r2SCAN+rVV10 run on MgY3Ba3Se8 (R-3m) finished: volume per atom = 29.9 Å³/atom
r²SCAN run on Al2GaPdLa (Imm2) finished: volume per atom = 20.3 Å³/atom
r2SCAN+rVV10 run on CPONCl2 (P21/c) finished: volume per atom = 20.1 Å³/atom
r2SCAN+rVV10 run on PuLiRbCl5 (C2/c) finished: volume per atom = 30.3 Å³/atom
r2SCAN+U run on V3FeO8 (C2) finished: volume per atom = 22.5 Å³/atom
r²SCAN run on ordered ScSb0.25As0.75 (Cmmm) finished: volume per atom = 21.7 Å³/atom
r²SCAN run on Ru2CuCsO8 (R-3) finished: volume per atom = 16.9 Å³/atom
r²SCAN run on In6LaCa5 (Cmmm) finished: volume per atom = 28.8 Å³/atom
r²SCAN run on Zn4Ag4Ba (I4/m) finished: volume per atom = 21.2 Å³/atom
r2SCAN+rVV10 run on C15H15BrN4 (P21/m) finished: volume per atom = 9.8 Å³/atom
r²SCAN run on Pt3Cu4Au (I4/mmm) finished: volume per atom = 13.7 Å³/atom
r²SCAN run on Ca4Au3Zn (Pmm2) finished: volume per atom = 25.4 Å³/atom
r2SCAN+rVV10 run on CuBa2AsP (Pmmn) finished: volume per atom = 28.5 Å³/atom
r²SCAN run on Ga2Pd2Mg3 (R-3m) finished: volume per atom = 17.0 Å³/atom
r²SCAN run on Co2Ca2CP2 (C2/m) finished: volume per atom = 15.5 Å³/atom
r²SCAN run on MgIrF6 (P312) finished: volume per atom = 11.8 Å³/atom
r²SCAN run on Sn3Fe (Cmce) finished: volume per atom = 22.8 Å³/atom
r2SCAN+U run on La8Cu7O19 (C2/c) finished: volume per atom = 13.1 Å³/atom
r²SCAN run on AlMnV2 (Immm) finished: volume per atom = 13.7 Å³/atom
r²SCAN run on InAgSbS4 (Imma) finished: volume per atom = 23.2 Å³/atom
r²SCAN run on CuYF6 (R-3) finished: volume per atom = 13.7 Å³/atom
r2SCAN+U run on AgMnS2O8 (C2/m) finished: volume per atom = 12.5 Å³/atom
r²SCAN run on LiIn2AsO6 (R3) finished: volume per atom = 11.1 Å³/atom
r²SCAN run on NpMg5N5 (C2/m) finished: volume per atom = 12.1 Å³/atom
r2SCAN+U+rVV10 run on VPuCsCl6 (P312) finished: volume per atom = 33.8 Å³/atom
r²SCAN run on Ir3YSi2 (Imma) finished: volume per atom = 16.0 Å³/atom
r²SCAN run on Sr2MgNiIn6 (P-3m1) finished: volume per atom = 26.3 Å³/atom
r²SCAN run on TlMnRuO6 (P312) finished: volume per atom = 11.6 Å³/atom
r2SCAN+U+rVV10 run on MnZn2Br6 (Ibam) finished: volume per atom = 30.6 Å³/atom
r2SCAN+rVV10 run on C17H20N2 (P21) finished: volume per atom = 8.6 Å³/atom
r2SCAN+rVV10 run on CH14CoN11O7 (I41md) finished: volume per atom = 8.4 Å³/atom; vs measured: volume = 8.76 Å³/atom (133 K, diffraction)
r2SCAN+rVV10 run on C8H18N2S (P-1) finished: volume per atom = 8.5 Å³/atom